{"formula": "Mo₃InTe₃", "sg": "P6₃/m", "case": "+2% [112̄0] uniaxial strain", "xc": "PET-OMAD-S (machine-learned potential)", "frequency of the lowest Γ-point optical mode (negative values denote imaginary frequencies) [1/cm]": 34.46}
{"formula": "PbHgS₂", "sg": "R3̄m", "case": "at p = 1 GPa", "xc": "HSE06", "theoretical band-gap energy [eV]": 0.64}
{"formula": "AlSb", "sg": "F-43m", "measured": "volume = 28.86 Å³/atom (diffraction)", "xc": "PW91", "atomic volume [Å3/atom]": 30.2}
{"formula": "Ni4GeSi3", "sg": "Pm", "xc": "PBEsol", "atomic volume [Å3/atom]": 12.1}
{"formula": "PdSn", "sg": "Pnma", "case": "+2% biaxial strain in the (100) plane, other dimensions held", "xc": "PBEsol", "DOS within ~0.2 eV of EF [states/eV per atom]": 0.254, "avg. in-plane stress (+ = tension) [GPa]": 4.250}
{"formula": "TiSn₃Se₈", "sg": "R3̄m", "xc": "SevenNet-0 (machine-learned potential)", "atomic volume [Å3/atom]": 26.9}
{"formula": "BaCaNb2O6", "sg": "P4/mmm", "case": "-1.5% biaxial strain in the (001) plane", "xc": "PET-OMat-S (machine-learned potential)", "energy relative to the unstrained structure [meV atom⁻¹]": 7.370, "avg. in-plane stress (+ = tension) [GPa]": -5.841}
{"formula": "1T-tin(IV) selenide", "sg": "P3̄m1", "measured": "smallest direct gap = 1.62 eV (CdI2 type, single crystal, 300 K, forbidden direct transitions, optical absorption edge)", "xc": "LDA", "theoretical minimum direct band gap [eV]": 0.622}